First-principles data

With DFT (PBEsol), we obtain for MoIr$_{2}$Al(110) surface in P4/mmm, #123 (8.0 Å slab) a near-Fermi-level density of states (DOS, window half-width ≈ 0.2 eV) of 0.754 states/eV per atom.
Calculations on Ti$_{3}$IrRh$_{2}$(101) surface in P4/mmm, #123 (8.4 Å slab) with MS-PBEl (remark: doubtful: it includes the strain energy of another functional's geometry) yield a surface energy γ of 2.4 J/m^2.
Calculations on the (001) surface of Au5Ag2 in C2/c (7.5 Å film) with DFT (PBEsol) yield a near-Fermi-level density of states (DOS, window half-width ≈ 0.2 eV) of 0.309 states/eV per atom.
With DFT (PBEsol), we obtain for PbF$_{3}$ in I4/mmm, #139 a cell volume per atom of 22 Å³ per atom.
With r2SCAN meta-GGA, we obtain for Al substituting for Ge (site 1 of 3) in Ti3Nb3Ge4 in C2 (1 in 12) a near-Fermi-level density of states (DOS, window half-width ≈ 0.4 eV) of 0.432 states/eV per atom.
Calculations on rhombohedral TbC3O6H3 in R3m, #160 with r2SCAN meta-GGA yield a near-Fermi-level density of states (DOS, window half-width ≈ 0.4 eV) of 0.212 states/eV per atom, a spin polarization around the Fermi energy of -100 % and a maximum site-projected spin moment of 5.831 μ_B. Measurements on it find an ordered moment of 8.86 μB (for Tb, 1.5 K, neutron powder diffraction in a 3 T field).
With optB88-vdW, we obtain for the (110) surface of Zr2AuAg in P4mm (4.9 Å film) (remark: doubtful: it includes the strain energy of another functional's geometry) a surface energy γ of 1.6 J/m^2.
Calculations on NaCd$_{4}$P$_{3}$(11$\bar{2}$0) surface in R$\bar{3}$m, #166 (6.5 Å slab) with HSE06 hybrid DFT yield a surface energy γ of 0.6 J/m^2.
With HSE06 hybrid DFT, we obtain for Mg2Zn8Se2TeS7 in Pm an orientationally averaged effective hole mass (harmonic average) of 0.400 m0.
With r²SCAN+SOC, we obtain for aluminum at the lead position ($\mathrm{Al_{Pb}}$) in lead(IV) oxide in Pnma, #62 (sublattice concentration 1/8) (remark: doubtful: it includes the strain energy of another functional's geometry) a substitution energy of -3.1 eV.
Calculations on the (10-10) surface of MgSc2Pd3 in P-3m1 (7.9 Å film) with WC (remark: doubtful: it includes the strain energy of another functional's geometry) yield a surface energy γ of 1.6 J/m^2.
Calculations on neutral calcium on the plutonium site ($\mathrm{Ca_{Pu}}$) in CaPuO$_{4}$ in R$\bar{3}$m, #166 (24-site supercell) with DFT (PBEsol) (remark: doubtful) yield a near-Fermi-level density of states (DOS, window half-width ≈ 0.4 eV) of 0.389 states/eV per atom, a spin polarization around the Fermi energy of -1.90 %, a cell spin magnetic moment of 3.937 μ_B and a maximum site-projected spin moment of 0.987 μ_B.
Calculations on silver at the gold position ($\mathrm{Ag_{Au}}$) (next to 5 Au and 6 Cu) in Au$_{6}$Cu$_{5}$ in Immm, #71 (sublattice concentration 1/18) with DFT-LDA (remark: doubtful: the cells may differ in a second way, such as a distortion that only some of them made, so their differences needn't come from the stated change) yield a near-Fermi-level density of states (DOS, window half-width ≈ 0.4 eV) of 0.289 states/eV per atom.
With DFT (PBEsol), we obtain for CaZn$_{2}$Al$_{2}$(110) surface in P4/nmm, #129 (8.3 Å slab) an electron work function of 3.9 eV.
With r²SCAN+SOC, we obtain for a neutral C vacancy in Hf2GaC in R-3m (28-atom cell, from the pure elements) (remark: doubtful: it includes the strain energy of another functional's geometry) an E$_{form}$ of 3.5 eV.
Calculations on LaPtRhGe$_{2}$(100) surface in P4/nmm, #129 (6.4 Å slab) with r²SCAN+SOC yield a calculated electronic band gap of 0.0 eV.
Calculations on Zr$_{3}$Fe$_{4}$In in C2/m, #12 with DFT (PBEsol) yield a near-Fermi-level density of states (DOS, window half-width ≈ 0.4 eV) of 1.025 states/eV per atom.
Calculations on HfZrCoSi$_{2}$(010) surface in C2/m, #12 (7.7 Å slab) with HSE06 hybrid DFT yield a calculated electronic band gap of 0.0 eV.
With SCAN+rVV10, we obtain for Ti$_{4}$Sb$_{4}$Te$_{3}$Se in C2, #5 (remark: doubtful: it includes the strain energy of another functional's geometry) an alloy formation enthalpy from the Immm parent compounds TiSbTe and TiSbSe of 11.86 meV/atom.
Calculations on a neutral nitrogen vacancy (next to 2 Ga, 1 Mg and 1 Sn) in MgGaSnN3 in Cc, monoclinic (36-atom cell, from the pure elements) with DFT (PBEsol) yield an E$_{form}$ of 2.7 eV.
With vdW-DF-cx, we obtain for RhAl2 in Fm-3m a near-Fermi-level density of states (DOS, window half-width ≈ 0.4 eV) of 0.450 states/eV per atom.
With HSE06 hybrid DFT, we obtain for a neutral Au vacancy (site 3 of 3) in Au5Ag in P4/mmm (24-atom cell) a near-Fermi-level density of states (DOS, window half-width ≈ 0.4 eV) of 0.247 states/eV per atom.
Calculations on Hf$_{3}$P in I$\bar{4}$, #82 with r2SCAN meta-GGA yield an enthalpy of formation of -0.8 eV atom⁻¹.
With DFT (PBEsol), we obtain for VPd$_{2}$NiGe$_{2}$ in P2$_{1}$/m, #11 an enthalpy of formation of -0.4 eV atom⁻¹.